orthorhombic CsAs₂S₃ (Imm2)
functional: r2SCAN+rVV10
cell volume per atom: 31.6 Å3/atom

monoclinic Na₃BO₃ (P2₁/c), (102̄) surface plane
functional: r2SCAN
VBM depth below vacuum: 3.84 eV

GdLu3O6 (Ia-3), (211) surface
functional: r2SCAN
remark: may be polar
γ_surf: 1.92 J/m2

orthorhombic Sr₄Ni₃O₁₀ (Cmce)
functional: HSE06
computed band gap E_g: 2.14 eV

monoclinic HfZr₂Ni₂ (C2/m), (101̄) surface plane, no spin
functional: r2SCAN
γ_surf: 1.87 J/m2

tetragonal RuPtGa₃ (I4mm)
functional: r2SCAN
cell volume per atom: 14.4 Å3/atom

NaLuW2O8 (I-4)
functional: DD-r2SCANH with spin-orbit coupling
difference between the lowest direct and fundamental band gaps (E_dir − E_g) in DD-r2SCANH: 0.00 eV

tetragonal CsTa₁₃GaBi₄ (P4mm)
functional: r2SCAN
crystal density: 12.54 g/cm³
formation energy ΔE_cp relative to the most competing phases: 82 meV atom⁻¹
cohesive energy per atom: 6.14 eV/atom
DOS at the Fermi level: 0.80 per eV per atom

cubic TiCoIr₆ (Fm3̄m)
functional: r2SCAN
magnetic polarization J: 0.00 T
abs((N_↑ − N_↓)/(N_↑ + N_↓)) at E_F: 0.00 %

tetragonal Mo₂TcSi (P4₂/n)
functional: PBEsol
ΔE_f: -0.23 eV/atom

orthorhombic Mg₃NiO₄ (Cmcm), ion: O, by: vacancy, directions: 1
functional: r2SCAN+U (on a learned potential's structures, which DFT didn't relax again where its forces were small, with any size correction from that potential's own relaxations)
E_m(V_O) along the lowest-barrier path: 1.51 eV

monoclinic Cs₄RbBiNbO₃ (P2₁/c)
functional: r2SCAN+rVV10
crystal density: 4.36 g/cm³
formation energy ΔE_cp relative to the most competing phases: 75 meV atom⁻¹
cohesive energy per atom: 3.76 eV/atom

Nb4CoGa (P4/mcc)
functional: r2SCAN
total magnetic moment per atom: 0.00 Bohr magnetons per atom

monoclinic HfTiO₄ (P2/c), Hᵢ center
functional: derived from HSE06, and from the study of a defect (r2SCAN, against HSE06's band edges, with one trapped carrier's self-interaction removed), and from the study of a defect (r2SCAN, against HSE06's band edges)
defect formation energy of hydrogen in the +1 charge state at the hydrogen donor transition level: 1.72 eV

hexagonal CoMoN₂ (P6₃/mmc)
functional: r2SCAN
bulk modulus: 277 GPa

tetragonal Si₃₉C₄₁ (I4̄m2)
functional: DD-r2SCANH
difference between the lowest direct and fundamental band gaps (E_dir − E_g) in DD-r2SCANH: 0.00 eV

hexagonal CrW₆Mo₇Te₂₈ (P6̄)
functional: r2SCAN+rVV10
maximum local magnetic moment: 2.41 Bohr magnetons
magnetic polarization J: 0.00 T
E(lowest non-FM order) − E(FM): -5 meV per magnetic atom

hexagonal YNi₂Cu₃ (P6/mmm)
functional: r2SCAN
rigidity modulus: 63 GPa
Young's modulus E: 165 GPa

monoclinic Cs₂BaSrI₆ (P2₁/c)
functional: an estimate of Ce³⁺'s light (PBEsol ΔSCF and a learned potential's force constants)
predicted Stokes shift ΔS of the Ce³⁺ activator: 0.20 eV
estimated bandwidth of each component of the Ce³⁺ emission doublet at 300 K: 169 meV

Ti4V2Ga2Ge4C3 (C2)
functional: r2SCAN
ΔE_f: -0.53 eV/atom

rhombohedral Ti₆Ir₂C₅ (R3̄m)
functional: r2SCAN
ΔE_f: -0.85 eV/atom

orthorhombic LaNi₄Rh (Cmmm), (131) surface plane
functional: r2SCAN
γ_surf: 1.81 J/m2

triclinic Sn(PO₄)(OH)·H₂O (P1̄)
functional: r2SCAN
crystal density: 3.42 g/cm³
cohesive energy per atom: 4.49 eV/atom

trigonal BaBeGeO₄ (P31c)
functional: HSE06
computed band gap E_g: 5.73 eV

AcAl2 (Fd-3m), (211) surface
functional: r2SCAN
electron work function: 3.16 eV

rhombohedral CrB₆O₁₂ (R3̄)
functional: r2SCAN+rVV10
cell volume per atom: 9.5 Å3/atom

Ni(BF4)F (C2/c)
functional: r2SCAN+U+rVV10
cell volume per atom: 11.7 Å3/atom

trigonal Zn₂In₂S₅ (P3̄m1)
functional: RPBE
remark: on (0001)
E_pzc from RPBE: 1.46 V
areal double-layer capacitance C_dl from DFT-RPBE: 10.6 μF/cm²

rhombohedral Cd₄ZnO₅ (R3m)
functional: HSE06
computed minimum direct band gap: 1.08 eV
measured: Cd0.8Zn0.2O (alloy, Fm-3m): optical gap = 2.52 eV (film, Optical gap)

monoclinic Os₄ZnAl₆Si (P2₁)
functional: DD-r2SCANH with spin-orbit coupling
difference between the lowest direct and fundamental band gaps (E_dir − E_g) in DD-r2SCANH: 0.33 eV

monoclinic MnFe₃CoAs₄ (Cm)
functional: r2SCAN
crystal density: 7.27 g/cm³
cohesive energy per atom: 3.84 eV/atom
DOS at the Fermi level: 0.434 per eV per atom

Hg2CdTeSeS (Cc)
functional: r2SCAN+rVV10
total magnetic moment per atom: 0.00 Bohr magnetons per atom